Simulation summary

Compound  Space group  Method  Remark  Result  measured
Ti2NbO3  P4/mmm  r²SCAN  -  volume 11.6 Å³ per atom  -
MgZnTe2O6  R3  PBE  -  computed least direct gap 3.47 eV  -
H4POCl  Cm  r2SCAN+rVV10  -  density 1.53 g/cm³; energy above competing phases 134 meV/atom; cohesive energy 3.03 eV/atom  -
Fe3Th7  P63mc  r²SCAN  -  largest atomic moment 1.01 μB; magnetisation 0.00 T; size of the spin polarisation at Fermi level 0.0 %; lead of parallel spins over the best other order -5 meV per magnetic atom  -
Cs2KLaF6  Fm-3m  PBE  -  net magnetic moment 0.00 μB per atom  -
CrLi3Cs2Te4  P21/m  r²SCAN  -  volume 33.0 Å³ per atom  -
MgSrF4  Cmc21  PBE0  -  volume 13.5 Å³ per atom  MgSrF4 (P21): volume 13.31 Å³/atom (298 K, diffraction)
Cs5Pb6O9  C2/m  r²SCAN  -  density 5.91 g/cm³; energy above competing phases 89 meV/atom; cohesive energy 3.57 eV/atom; states at Fermi level 0.28 per eV per atom  -
ZrBeN2  I-42d  r²SCAN  -  volume 10.1 Å³ per atom  -
AuCs6SbPo  P-6  r2SCAN+rVV10  -  computed least direct gap 0.70 eV  -
GaPd2Si  P63/mmc  r²SCAN  -  volume 15.3 Å³ per atom  -
Hg3Te2S  C2  r2SCAN+rVV10  -  net magnetic moment 0.00 μB per atom  -
BaTbCuO5B  P4bm  r²SCAN  4f moments left out  largest atomic moment 0.51 μB; magnetisation 0.00 T; lead of parallel spins over the best other order -77 meV per magnetic atom  -
CoBaO2  P21/c  r2SCAN+U  -  largest atomic moment 2.39 μB; magnetisation 0.00 T; lead of parallel spins over the best other order -38 meV per magnetic atom  -
NaVCl3  Pnma  r2SCAN+rVV10  -  computed least direct gap 2.13 eV  -
Al5Mo  R-3c  r²SCAN  -  density 4.22 g/cm³; energy above competing phases 8 meV/atom; cohesive energy 4.19 eV/atom; states at Fermi level 0.23 per eV per atom  Al5Mo (phase not stated): density 3.981 g/cm³ (X-ray)